Q: What does PET-OMat-S (machine-learned potential) give for Ir2Co5 (R-3m) (+1.5% biaxial strain in the (0001) plane)?
A: The volume is 12.5 Å³ per atom.

Q: What does r2SCAN give for WPd6Ga (P4/mmm) (+1% biaxial strain in the (100) plane)?
A: The volume is 14.9 Å³ per atom.

Task: estimate the HSE06+D3 result for rhombohedral GeBr₃ (R-3, #148).
Answer: volume 38.6 Å³ per atom

Task: estimate the PBEsol result for hexagonal MoPt₅ (P-62m, #189).
Answer: volume 15.0 Å³ per atom

Task: estimate the SevenNet-l3i5 (machine-learned potential) result for monoclinic KVTe₂O₈ (C2/m, #12).
Answer: volume 17.4 Å³ per atom

Task: estimate the MACE-MPA-0 (machine-learned potential) result for trigonal BaRhBiO₆ (P-31m, #162).
Answer: volume 17.1 Å³ per atom

Q: What does rev-vdW-DF2 give for BaPdCl6 (R-3m)?
A: The volume is 25.3 Å³ per atom.

Q: What does PET-OMAD-S (machine-learned potential) give for Ag2Cd2InGa (Pm) (+2.4% biaxial strain in the (001) plane)?
A: The volume is 19.8 Å³ per atom.

Task: estimate the PET-OMAD-S (machine-learned potential) result for InGa3As3Sb (P3m1).
Answer: volume 25.5 Å³ per atom

Task: estimate the PBEsol result for orthorhombic Ti₂W₂CoAl₇ (Imm2, #44).
Answer: volume 14.6 Å³ per atom

Task: estimate the PET-MAD-S 1.6 (machine-learned potential) result for tetragonal B₂PAs (I-42d, #122) (-0.8% uniaxial deformation along [001]).
Answer: volume 12.6 Å³ per atom

Task: estimate the PET-MAD-S 1.6 (machine-learned potential) result for trigonal Cs₂LiRhF₆ (P-3m1, #164) (-2% uniaxial deformation along [11-20]).
Answer: volume 17.0 Å³ per atom

Task: estimate the r2SCAN result for orthorhombic CaIrNi (Imma, #74).
Answer: volume 16.4 Å³ per atom

Task: estimate the PBEsol result for monoclinic Ni₄Sn₃Sb (Cm, #8).
Answer: volume 16.7 Å³ per atom

Q: What does HSE06 give for BeCd3S2Te2 (R3m)?
A: The volume is 27.0 Å³ per atom.

Q: What does r2SCAN-L give for orthorhombic Al₅Zn (Pmma, #51)?
A: The volume is 15.7 Å³ per atom.

Q: What does HSE06 give for cubic BaSi₂ (pressure: 4.5 GPa)?
A: The volume is 23.6 Å³ per atom.
As measured, BaSi2 (P-3m1) at ambient pressure has a volume of 25.20 Å³/atom (diffraction).

Q: What does HSE06 give for rock-salt CaO (-2.4% equibiaxial strain in (110))?
A: The volume is 13.3 Å³ per atom.
When unstrained CaO (Fm-3m) is measured, the volume is 13.92 Å³/atom (300 K, diffraction).

Q: What does PET-OMat-S (machine-learned potential) give for Sn3NbN (Pm-3m)?
A: The volume is 19.6 Å³ per atom.

Q: What does rSCAN give for hexagonal NaSrSb (P6₃/mmc, #194) (+1% uniaxial deformation along [1-100])?
A: The volume is 32.0 Å³ per atom.

Q: What does PET-MAD-S 1.6 (machine-learned potential) give for orthorhombic Ti₅Ga₆ (Cmmm, #65)?
A: The volume is 15.9 Å³ per atom.

Task: estimate the HSE06 result for rhombohedral MgAl₂O₄ (R3m, #160) (-1.2% uniaxial deformation along [11-20]).
Answer: volume 9.3 Å³ per atom
In the lab, unstrained MgAl2O4 (Fd-3m) shows a volume of 9.87 Å³/atom (diffraction).

Task: estimate the HSE06 result for ZrTa3C4 (Pm-3m).
Answer: volume 11.4 Å³ per atom

Q: What does PET-OMat-S (machine-learned potential) give for W (Im-3m) (-2.25% uniaxial strain along [111])?
A: The volume is 16.0 Å³ per atom.
Experiment gives unstrained W (Im-3m) a volume of 15.85 Å³/atom (diffraction).

Q: What does HSE06 give for Ti4Rh4As3P (Pm)?
A: The volume is 14.4 Å³ per atom.

Q: What does PET-OMat-S (machine-learned potential) give for CsNpAgS3 (Cmcm) (+2.4% biaxial strain in the (001) plane)?
A: The volume is 29.4 Å³ per atom.
Experiment gives unstrained CsNpAgS3 (Cmcm) a volume of 26.86 Å³/atom (100 K, diffraction).

Q: What does SevenNet-0 (machine-learned potential) give for ZrRuFeSi (F-43m)?
A: The volume is 14.3 Å³ per atom.

Q: What does r2SCAN give for HfZrCuAuSn4 (Pmm2)?
A: The volume is 20.6 Å³ per atom.

Q: What does CHGNet 0.3.0 (machine-learned potential) give for orthorhombic CaMnO₂ (Pmmn, #59) (pressure: 2 GPa)?
A: The volume is 12.5 Å³ per atom.

Q: What does PBEsol give for MnFe6Co (P4/mmm)?
A: The volume is 10.8 Å³ per atom.

Task: estimate the r2SCAN result for triclinic In₂AlGaP₂As₂ (P1, #1).
Answer: volume 24.2 Å³ per atom

Task: estimate the WC result for trigonal Pd₂Ni (P-3m1, #164).
Answer: volume 13.5 Å³ per atom